Li7SbO6 (space group #146) | DFT (PBEsol) | lattice parameter along the a axis: 5.561 Å | c lattice constant: 14.52 Å | D_calc: 3.412 g/cm³ | average nearest-neighbor distance ⟨dNN⟩: 1.921 Å | d_min(O–first shell): 1.854 Å | longest O–X distance (X = first-shell neighbor): 2.072 Å; vs expt.: a = 5.393, c = 15.084 Å (diffraction)
LiNbSO (space group #44) | DFT (PBEsol) (remark: doubtful: it includes the strain energy of another functional's geometry) | energy difference ΔE with respect to the Pmm2 ordered configuration: -90.12 meV per atom
cubic perovskite CsCdF3 | HSE06@PBE | computed Eg^dir: 6.628 eV
LaY (space group #166) | DFT (PBE) | enthalpy of formation: 0.01 eV per atom
MnFe2 (space group Fmmm), -4.5% biaxial strain in the (001) plane, other dimensions held | r2SCAN meta-GGA | magnetization M: 1.75 Bohr magnetons per atom
CdHgSeTe (space group #156), -3% biaxial strain parallel to (0001), zero out-of-plane strain | r2SCAN meta-GGA | average nearest-neighbor distance ⟨dNN⟩: 2.659 Å | d_min(Hg–first shell): 2.668 Å | longest Hg–X distance (X = first-shell neighbor): 2.784 Å
Y2VPO8 (space group I-4m2), -2% biaxial strain in the (001) plane | r2SCAN meta-GGA | lattice parameter along the a axis: 6.886 Å | c lattice constant: 6.233 Å | D_calc: 4.357 g/cm³ | average nearest-neighbor distance ⟨dNN⟩: 1.726 Å | d_min(P–first shell): 1.541 Å | longest P–X distance (X = first-shell neighbor): 1.541 Å
Heusler MnCo2Ge | DFT (PBE) | D(E) averaged from about 0.2 eV below to about 0.2 eV above EF: 0.329 states/eV per atom | average Fermi velocity: 5.017 10⁵ m/s | degree of spin polarisation around EF: 96.03 % | highest spin moment of any atom: 3.055 Bohr magnetons; vs expt.: ordered moment 3.25 μB (for Mn, XMCD)